* YRuGa (space group No. 189), using the ScRuGa cell parameters: MS0 average DOS within approximately ±0.2 eV of the Fermi level 0.613 states/eV per atom
* Cu2CaSiS4 (space group I-42m): DFT-r2SCAN density 3.435 g/cm³, mean NN distance 2.257 Å, a-axis length 5.896 Å, c lattice constant 8.997 Å, ⟨d_NN⟩ (Ca site, 4-fold coordination) 2.755 Å
* LaZr3N4 (space group No. 221): DFT-r2SCAN (remark: without LO-TO splitting) maximum zone-center phonon frequency (no LO-TO splitting) 564 cm^-1
* RbTaF3 (space group No. 221), (001) in-plane biaxial strain of -1.5%: r2SCAN+SOC (remark: doubtful) strain energy 3.134 meV atom⁻¹
* InAl4Sb5 (space group No. 119), (001) in-plane biaxial strain of -0.8%: HSE03 calculated band gap 1.48 eV
* LiZrRhSn (space group F-43m), -1.5% biaxial strain in the (001) plane: evGW@r2SCAN calculated minimum direct band gap 2.128 eV
* TiWPtAl3 (space group No. 38): SevenNet-0 (machine-learned potential) bulk modulus B_0 154 GPa
* Rb2PoBr6 (space group No. 87): DFT-r2SCAN enthalpy of formation -1.39 eV per atom
* Fe2Ni2Al (space group No. 166): DFT-HSE06 (remark: doubtful: the k-mesh, or the interpolation on it, may be too coarse) lowest Γ-point phonon frequency excluding acoustic modes (imaginary reported as negative) -178.5 cm^-1
* SrNiSnN (space group No. 129): HSEsol+SOC calculated band gap 0.00 eV
* Ga4Al2N4SbP (space group No. 8): SOGGA enthalpy of formation -0.36 eV per atom
* BeBiO3 (space group No. 146): MACE-MPA-0+D3(BJ) (machine-learned potential) lowest Γ-point phonon frequency excluding acoustic modes (imaginary reported as negative) 64.56 cm^-1
* hexagonal GaTe, uniaxial [1-100] strain of -1.2%: HSE06+D3 lowest Γ-point phonon frequency excluding acoustic modes (imaginary reported as negative) 13.33 cm^-1
* Ca2Au2AsBi (space group No. 156): DFT-PBEsol bulk modulus B_0 64 GPa
* Li2O (space group No. 225), +4.5% shear deformation between [001] and [110]: DFT-PBEsol lowest Γ-point phonon frequency excluding acoustic modes (imaginary reported as negative) 405.2 cm^-1, average electronic part of the relative permittivity 2.947, orientationally averaged refractive index in the long-wavelength limit 1.717 [experiment: unstrained Li2O (Fm-3m): electronic permittivity 2.68 (infrared reflectivity), refractive index 1.644 (at 589 nm, handbook value)]
* V2Nb2CN3 (space group No. 99): PET-OMAD-S (machine-learned potential) G_H 127.7 GPa, Young's modulus (Voigt–Reuss–Hill average) 334.3 GPa, elastic modulus C11 476.1 GPa, elastic modulus C12 236.2 GPa, elastic modulus C13 168.8 GPa, elastic modulus C33 533.2 GPa
* CsI2 (space group No. 12): DFT-r2SCAN cell volume per atom 55.7 Å³/atom
* MgAgAs-type TiPtGe: GW (G0W0@HSE06) calculated minimum direct band gap 2.360 eV
* RhAlF6 (space group No. 148): DFT-r2SCAN cell volume per atom 11.1 Å³/atom
* 1T-Li2NiO2: DFT-PBEsol largest local magnetic moment (spin contribution) 1.532 Bohr magnetons
* In2Al2NAs3 (space group No. 38): DFT-PBEsol lowest Γ-point phonon frequency excluding acoustic modes (imaginary reported as negative) 32.67 cm^-1
* BaAl2S4 (space group No. 97): PET-OMAD-S (machine-learned potential) enthalpy of formation -1.49 eV per atom
* B2PAs (space group No. 115), +4.5% shear deformation between [100] and [001]: DFT-HSE06 calculated minimum direct band gap 1.912 eV
* Mg2CdBN3 (space group P63/mmc): PET-OMat-S (machine-learned potential) enthalpy of formation -0.56 eV per atom